Simulation summary

Ta2O5 (#12) was studied in r2SCAN (remark: doubtful: a label or description may not fit the structure that was computed), where its mean atomic volume equals 17.5 Å3/atom. Measurements on Ta2O5 (Pmmm) find a volume of 12.73 Å³/atom (diffraction).

InPO4 (I-4) was studied in WC, where its elastic-constant Debye temperature T_D equals 176.5 K.

Within optB86b-vdW, rock-salt YN (Fm-3m) is found to have a mean atomic volume of 14.5 Å3/atom. Measurements on it find a volume of 14.65 Å³/atom (diffraction).

Mo2WTaN4 (#25) was studied in PBEsol, where its mean atomic volume equals 10.1 Å3/atom.